Mg2ZnCdSe4 (space group Cm), +1% biaxial strain in the (010) plane by r²SCAN => volume 26.3 Å3/atom
ZnCdMgS3 (space group Cm) by HSE06 => volume 22.6 Å3/atom
ScSi2 (space group Cmcm) by SG4 => volume 16.1 Å3/atom; vs experiment: ScSi2 (P6/mmm): volume = 15.02 Å³/atom (diffraction)
AgSr2As (space group Fm-3m) by BEEF-vdW => volume 29.3 Å3/atom
InLiS2 (space group R-3m) by MACE-MPA-0 (machine-learned potential) => volume 19.0 Å3/atom; vs experiment: InLiS2 (Pna21): volume = 22.43 Å³/atom (diffraction)
SnCu2Zr (space group Fm-3m) by r2SCAN+SOC => volume 16.4 Å3/atom
GaIn4AsSb4 (space group Imm2) by LDA => volume 31.3 Å3/atom
CaBiO3 (space group R3) by PBEsol => volume 14.7 Å3/atom
TaCuPtPd (space group I-4m2) by r2SCAN+SOC => volume 14.7 Å3/atom
TaGa2AsO8 (space group Cmmm), biaxially strained by -2.4% in the (010) plane by HSE06 => volume 9.8 Å3/atom
GaAl3As3Bi (space group R3m) by GFN1-xTB (tight binding) => volume 25.7 Å3/atom
NiB2 (space group P6_3/mmc) by PET-MAD-S 1.6 (machine-learned potential) => volume 8.0 Å3/atom
Al4BNAs4 (space group R3m) by HSE06 => volume 18.3 Å3/atom
MgCd4Se5 (space group R-3m) by PBEsol => volume 21.9 Å3/atom
RbK2Br3 (space group P-3m1) by PBEsol => volume 36.8 Å3/atom
Al4La3Ge2 (space group P-62m) by PBEsol => volume 22.4 Å3/atom
InNiPdSc (space group F-43m) by PBEsol => volume 16.0 Å3/atom
Mg2SiO4 (space group Cmc2_1), 5 GPa by HSE06 => volume 8.4 Å3/atom; vs experiment: Mg2SiO4 (Pnma) at ambient pressure: volume = 10.34 Å³/atom (296 K, diffraction)
Ca2SrAs2 (space group P-3m1), biaxially strained by +2.4% in the (0001) plane by optB88-vdW => volume 31.0 Å3/atom
RuW4Ta (space group P-3m1) by MACE-MPA-0 (machine-learned potential) => volume 16.0 Å3/atom
Sb2Se2Te (space group R-3m), uniaxial [11-20] strain of -2% by PET-OMat-S+D3(BJ) (machine-learned potential) => volume 28.0 Å3/atom; vs experiment: unstrained Sb2Se2Te (R3m): volume = 28.79 Å³/atom (diffraction)
Hg2As3Br (space group C2/c) by PET-MAD-S 1.6+D3(BJ) (machine-learned potential) => volume 25.5 Å3/atom
TiNbMo4 (space group P-3m1) by PET-OMat-S (machine-learned potential) => volume 16.1 Å3/atom
AuBa2O4 (space group I4/mmm) by vdW-DF3-opt2 => volume 16.5 Å3/atom